Calculated properties

CaCuO2 (Cmcm), fixed SrCuO2 cell by GGA-PBE -> DOS within ~0.2 eV of E_F 0.193 states/eV per atom
FeO (Fm-3m), started as R-3m by r2SCAN meta-GGA -> DOS within ~0.2 eV of E_F 0.638 states/eV per atom, DOS spin polarization near E_F -99.63 %, maximum local spin moment 3.684 Bohr magnetons; vs experiment: ordered moment = 4.03 μB (for Fe, for the composition Fe₀.₉₉O, at 8 K, by neutron diffraction, on a powder)
PdPt3 (R-3m) by DFT-LDA -> DOS within ~0.2 eV of E_F 1.801 states/eV per atom, ⟨v_F⟩ 3.716 10⁵ m/s
LaAl2Ge2 (P-3m1) by GGA-PBE -> DOS within ~0.2 eV of E_F 0.367 states/eV per atom
Fe2AgCo (Cmmm), on the lattice of Fe2RhCo by DFT-LDA -> DOS within ~0.2 eV of E_F 0.763 states/eV per atom, DOS spin polarization near E_F -49.52 %, maximum local spin moment 2.547 Bohr magnetons
TaNbMo2 (Pmmm), [010], [001] shear strain component = +1.5% by GGA-PBEsol -> DOS within ~0.2 eV of E_F 0.645 states/eV per atom, ⟨v_F⟩ 6.863 10⁵ m/s, E_strain 1.218 meV/atom, shear stress τ 1.641 GPa
indium(I) oxide (Pn-3m) by GGA-PBE -> DOS within ~0.2 eV of E_F 0.510 states/eV per atom
SnBi (I-4m2), (100) in-plane biaxial strain of +3.6%, no out-of-plane cell relaxation by GGA-PBEsol -> DOS within ~0.2 eV of E_F 0.580 states/eV per atom, ⟨v_F⟩ 10.38 10⁵ m/s, E_strain 25.34 meV/atom, direction-averaged in-plane stress σ_ip (positive for tension) 3.381 GPa
Au3Li (Pm-3m) by GGA-PBEsol (remark: doubtful) -> DOS within ~0.2 eV of E_F 0.255 states/eV per atom
Al2Cu (I4/mmm), -1% uniaxial strain along [100] by GGA-PBEsol -> DOS within ~0.2 eV of E_F 0.363 states/eV per atom, stress along the uniaxial loading direction (positive for tension) -1.463 GPa
CoAuCu (P3m1), 7.5 GPa by GGA-PBEsol -> DOS within ~0.2 eV of E_F 0.921 states/eV per atom, maximum local spin moment 1.654 Bohr magnetons
PdNi3 (Cmmm), -2.4% (100) biaxial strain by GGA-PBEsol -> DOS within ~0.2 eV of E_F 1.603 states/eV per atom, DOS spin polarization near E_F -76.84 %, maximum local spin moment 0.714 Bohr magnetons, E_strain 16.66 meV/atom, direction-averaged in-plane stress σ_ip (positive for tension) -9.520 GPa
MoNbN2 (P4/mmm) by rev-vdW-DF2 -> DOS within ~0.2 eV of E_F 0.652 states/eV per atom, ⟨v_F⟩ 5.327 10⁵ m/s
Co3PtSi4 (R3), [11-20], [0001] shear strain component = +1.12% by GGA-PBEsol -> DOS within ~0.2 eV of E_F 0.432 states/eV per atom, E_strain 0.354 meV/atom, shear stress τ 0.919 GPa
rock-salt hafnium monocarbide, (001) in-plane biaxial strain of +1%, no out-of-plane cell relaxation by PW91 -> DOS within ~0.2 eV of E_F 0.141 states/eV per atom, E_strain 4.667 meV/atom, direction-averaged in-plane stress σ_ip (positive for tension) 5.773 GPa
Sn4SSe3 (Pmm2), fixed Zn4SSe3 cell by rev-vdW-DF2 -> DOS within ~0.2 eV of E_F 0.409 states/eV per atom
TiTaO4 (P-4m2), fixed ScTaO4 cell by GGA-PBE -> DOS within ~0.2 eV of E_F 0.700 states/eV per atom, DOS spin polarization near E_F 84.52 %, maximum local spin moment 0.687 Bohr magnetons
RhCuAl2 (P2/m), fixed NiCuAl2 cell by GGA-PBEsol -> DOS within ~0.2 eV of E_F 0.328 states/eV per atom, ⟨v_F⟩ 7.134 10⁵ m/s
Au4InGe (P-6m2), fixed Li4InGe cell by BLYP -> DOS within ~0.2 eV of E_F 0.313 states/eV per atom
rutile VO2 (P42/mnm) by GGA-PBE -> DOS within ~0.2 eV of E_F 0.516 states/eV per atom, DOS spin polarization near E_F 96.49 %, maximum local spin moment 0.839 Bohr magnetons
CoAu2AgSn4 (P2/m), -0.5% uniaxial deformation along [010] by GGA-PBEsol -> DOS within ~0.2 eV of E_F 0.532 states/eV per atom, DOS spin polarization near E_F -7.22 %, maximum local spin moment 0.329 Bohr magnetons, E_strain 0.112 meV/atom, stress along the uniaxial loading direction (positive for tension) -0.349 GPa
LaAgPb5 (P4/mmm), -0.75% (001) biaxial strain by GGA-PBE -> DOS within ~0.2 eV of E_F 0.481 states/eV per atom, direction-averaged in-plane stress σ_ip (positive for tension) -0.268 GPa
cubic SrMoO3 (Pm-3m) by GGA-PBE -> DOS within ~0.2 eV of E_F 0.374 states/eV per atom
niobium metal, -1% (001) biaxial strain by optB88-vdW -> DOS within ~0.2 eV of E_F 1.558 states/eV per atom, ⟨v_F⟩ 5.487 10⁵ m/s, E_strain 2.205 meV/atom, direction-averaged in-plane stress σ_ip (positive for tension) -2.196 GPa